When the (0001) surface of Ni3S2 [R32] (4.7 Å film) is calculated with DFT-PBE (remark: doubtful: it includes the strain energy of another functional's geometry), the E$_{surf}$ is 1.18 J/m^2.
We ran PET-OMat-S+D3(BJ) (machine-learned potential) on a 2D sheet of WMoS$_4$ [Pmmn] (1 ML) and found that its ΔH$_f$ is -0.89 eV/atom.
We ran DFT-PBEsol on a neutral Br-on-I antisite in a sheet of La2C2IBr (24-atom cell, from the pure elements) and found that its E$_{form}$ is -0.54 eV.
We ran DFT-PBE on a neutral vacant selenium site in a sheet of WSe$_2$ (periodic cell with 36 atoms) and found that its electron affinity χ is 3.95 eV.
When a (11$\bar{2}$0) slab of CuInSSe [R3m] (4.0 Å thin film) is calculated with DFT-PBE, the E$_{surf}$ is 0.21 J/m^2.
We ran DFT-PBE on NdGaO$_3$ [R$\bar{3}$c] and found that its magnetization M is 0.60 μB/atom.
We ran DFT-PBE on a (001) slab of LuNbO$_4$ [P2/c] (7.8 Å thin film) and found that its valence band maximum below the vacuum level is 7.32 eV.
We ran DFT (LDA) on a (110) slab of Pb$_2$TeS [P4/mmm] (12.6 Å thin film) and found that its valence band maximum below the vacuum level is 4.62 eV.
When an arsenic-on-selenium substitution in a sheet of GeSe (in-plane biaxial strain ε = -1%, substitution fraction 1/16) is calculated with DFT-PBE, the calculated widest band gap in the vicinity of the Fermi level is 1.386 eV and the calculated occupied-unoccupied gap is 0.393 eV.
We ran DFT (LDA) on a (001) slab of Mg$_2$LaNi [Cmcm] (8.2 Å thin film) and found that its work function Φ is 3.38 eV.
When MoReS$_2$Se$_2$ [P2$_1$/m] is calculated with PBE+D3(BJ), the ΔH$_f$ is -0.56 eV/atom.
We ran DFT-PBE on HfZrCN [P4/mmm] and found that its average DOS within approximately ±0.2 eV of the Fermi level is 0.238 states/eV per atom and its mean carrier speed at the Fermi energy is 8.470 10⁵ m/s.
When the (11-20) surface of Al4P2AsSb [R3m] (4.1 Å film) is calculated with DFT-HSE06, the calculated band gap E$_g$ is 2.63 eV.
When BaIr$_2$P$_2$ [I4/mmm] is calculated with DFT-r2SCAN, the average DOS within approximately ±0.4 eV of the Fermi level is 0.438 states/eV per atom.
We ran DFT-PBEsol on a neutral vacancy (site 2 of 2) in dhcp Al (periodic cell with 48 atoms) and found that its average nearest-neighbor outward relaxation at the defect site is -0.050 Å and its maximum host-atom displacement is 0.060 Å.
When K$_2$PdC$_2$ [P$\bar{3}$m1] is calculated with DFT-PBE, the unit cell dimension a is 5.166 Å, the lattice parameter c is 5.285 Å, the crystal density is 2.837 g/cm3, the mean nearest-neighbor separation is 2.122 Å and the minimum interatomic distance is 1.272 Å. As measured, K2PdC2 (P-3m1) has a = 5.109 Å (295 K, synchrotron powder diffraction).
When In$_2$GaBAlSb$_5$ [C2] is calculated with DFT-r2SCAN (remark: doubtful: the gap is so narrow that the bands may be inverted), the directionally averaged hole effective mass (harmonic mean) is 0.066 mₑ.
When a 2D sheet of 1T-SnSSe (1 ML) is calculated with HSE06@PBE (remark: doubtful), the electron affinity χ is 5.17 eV.
When Fe$_2$MoNi$_2$ [C2/m] is calculated with EAM (force field), the bulk elastic modulus is 151 GPa.
We ran DFT-PBE on a (100) slab of polar orthorhombic ZrO$_2$ (5.3 Å thin film) (remark: doubtful: a label or description may not fit the structure that was computed) and found that its valence band maximum below the vacuum level is 7.06 eV.
When SiGe$_5$N$_8$ [Pm] is calculated with DFT-PBE, the unit cell dimension a is 8.068 Å, the lattice parameter b is 3.091 Å and the lattice parameter c is 8.082 Å.
When a (110) slab of β-Ga$_2$O$_3$ [C2/m] (9.0 Å thin film) is calculated with DFT-PBE (remark: doubtful: the cells may differ in a second way, such as a distortion that only some of them made, so their differences needn't come from the stated change), the valence band maximum below the vacuum level is 6.85 eV.
When a (100) slab of Al$_3$PAs$_2$ [I$\bar{4}$m2] (5.9 Å thin film) is calculated with DFT-r2SCAN, the valence band maximum below the vacuum level is 5.67 eV.
When Li4 O8 S1 Se1 [P-1] is calculated with DFT-r2SCAN, the mean Se–neighbor distance (4 nearest neighbors) is 1.641 Å.
When a tellurium-on-bromine substitution in Ru$_2$PS$_2$Br [P2$_1$] (1 of 4 replaced) is calculated with DFT-r2SCAN (remark: doubtful), the average DOS within approximately ±0.4 eV of the Fermi level is 0.260 states/eV per atom.
When InGaSn4P2 [P-6m2] is calculated with DFT-PBEsol, the volume per atom is 23.4 Å³ per atom.
When a (11$\bar{2}$0) slab of SrZrO$_2$ [R3m] (5.5 Å thin film) is calculated with DFT-PBEsol, the valence band maximum below the vacuum level is 2.73 eV.
When a thin (110)-oriented layer of InP (ca. 8 Å thick, outermost phosphorus exchanged for antimony) is calculated with DFT-PBEsol, the calculated band gap E$_g$ is 0.45 eV.
When Pb$_2$Si$_3$Ge$_5$ [Imm2] is calculated with DFT-r2SCAN, the calculated band gap E$_g$ is 0.00 eV.
When a neutral vacant arsenic site in Nb$_2$CAs MAX phase [P6$_3$/mmc] (periodic cell with 32 atoms) is calculated with DFT-r2SCAN, the average nearest-neighbor outward relaxation at the defect site is 0.027 Å and the maximum host-atom displacement is 0.040 Å.
We ran DFT-r2SCAN on the (0001) surface of Mo2P2O [R-3m] (6.2 Å film) and found that its average DOS within approximately ±0.2 eV of the Fermi level is 0.896 states/eV per atom.
We ran DFT-PBE on Cs$_2$ZrPAs [Immm] and found that its ΔH$_f$ is -0.27 eV/atom.